Computed values

| Formula | Symmetry | Case | Functional | Result | measured |
|---|---|---|---|---|---|
| Al2TeO6 | P-31m | - | RPA@r2SCAN | formation energy per atom -2.37 eV atom⁻¹ | - |
| BaSrZnBi2 | Cmc21 | - | HSE | computed VBM–CBM gap 0.42 eV | - |
| L10 CoPt | P4/mmm | -2.25% biaxial strain in the (001) plane, other dimensions held | DFT-LDA | magnetic moment per atom 0.99 Bohr magnetons per atom | unstrained CoPt (P4/mmm): net moment = 1.2 μB/atom |
| Cd2ZnS2Se | P3m1 | at 1.5 GPa | HSE06@PBE | computed VBM–CBM gap 1.61 eV | - |